Simulation summary

r²SCAN gives L12 VPd3 (remark: not the ground state) a bulk modulus B of 166 GPa. Experiment gives VPd3 (I4/mmm) a bulk modulus of 180.3 GPa (ultrasonic sound velocities at 10 MHz).
PET-OMat-S (machine-learned potential) gives Ba4Zn6TlGaSn8 (I-42m, #121) a bulk modulus B of 40 GPa.
MACE-MPA-0+D3(BJ) (machine-learned potential) predicts that ScSiSe3 (R-3, #148) has a bulk modulus B of 35 GPa.
SevenNet-l3i5 (machine-learned potential) gives HgB2SnO6 (R-3, #148) a bulk modulus B of 121 GPa.